Calculations on SnGeS<sub>3</sub> (P2<sub>1</sub>/c) with HSE06+D3 yield a calculated minimum direct band gap of 2.33 eV, a bandgap calculated with spin–orbit coupling (SOC) of 2.09 eV, a ρ of 4.11 g/cm^3 and an energy above the lowest-energy combination of other phases of 0 meV/atom. Experimentally, SnGeS3 (P21/c) has a band gap of 2.23 eV and a density of 3.879 g/cm³ (monoclinic, calculated from X-ray cell).

Calculations on a fluorine interstitial defect in orthorhombic zirconium(IV) nitride with r2SCAN, against HSE06's band edges yield a donor transition level below the conduction band minimum of 1.13 eV, an E<sub>A</sub> − E<sub>V</sub> of 0.85 eV and a depth of the defect's deepest level from the nearer band edge of 0.85 eV.

With r²SCAN, we obtain for BaSr<sub>2</sub>(AsO<sub>4</sub>)<sub>2</sub> (R-3m) a ΔH<sub>f</sub> of -2.51 eV per atom.

With r2SCAN+rVV10, we obtain for ZrAuGa<sub>2</sub> (P4/mmm) a net magnetization of 0.00 μB per atom.

Calculations on NbCoB<sub>3</sub> (Cmcm) with r²SCAN yield a ΔH<sub>f</sub> of -0.56 eV per atom.

Calculations on LiGdCu2Sb2 (P3m1) with r²SCAN yield a ρ of 7.38 g/cm^3, an energy above the lowest-energy combination of other phases of -3 meV/atom and a cohesive energy E<sub>c</sub> of 3.72 eV per atom.

Calculations on Pt<sub>5</sub>Ge<sub>2</sub> (C2/c) with PBEsol yield a shear modulus μ of 49 GPa and a Young's modulus of 135 GPa.

Calculations on the (100) surface of sarcopside-type Ni3(PO4)2 (P21/c) with r2SCAN+U+rVV10 yield a γ<sub>surf</sub> of 0.77 J/m².

With r2SCAN with the RPA's correction, we obtain for a neutral oxygen vacancy in CdSb<sub>2</sub>O<sub>6</sub> (P-31m) a formation energy of a neutral O vacancy including the random phase approximation correction of 3.86 eV.

Calculations on Ba<sub>2</sub>Ca<sub>2</sub>Bi<sub>3</sub> (C2/m) with HSE06 yield a calculated VBM–CBM gap of 0.86 eV.

With r²SCAN, we obtain for MgZn2Se3 (Cc) a shear modulus μ of 25 GPa and a Young's modulus of 65 GPa.

Calculations on Co<sub>5</sub>Os<sub>11</sub> (P4/mmm) with r²SCAN yield a ρ of 19.12 g/cm^3, an energy above the lowest-energy combination of other phases of 262 meV/atom, a cohesive energy E<sub>c</sub> of 6.80 eV per atom and a N(E<sub>F</sub>) of 0.76 per eV per atom.

With r²SCAN, we obtain for a zinc interstitial defect in Pt<sub>13</sub>B<sub>2</sub> (P-1) (remark: for that concentration alone, with the framework broken) an interstitial zinc binding energy of -0.98 eV.

Calculations on the (101) surface of In2SiTe (I-42d) with r2SCAN+rVV10 (remark: may be polar) yield a γ<sub>surf</sub> of 0.74 J/m².

Calculations on BiTa<sub>3</sub>O<sub>9</sub> (P2<sub>1</sub>/m) with HSE06 yield a calculated VBM–CBM gap of 4.27 eV.

Calculations on pyrochlore lutetium stannate with HSE06 yield a calculated minimum direct band gap of 4.46 eV, a bandgap calculated with spin–orbit coupling (SOC) of 4.44 eV, a ρ of 8.50 g/cm^3 and an energy above the lowest-energy combination of other phases of -21 meV/atom.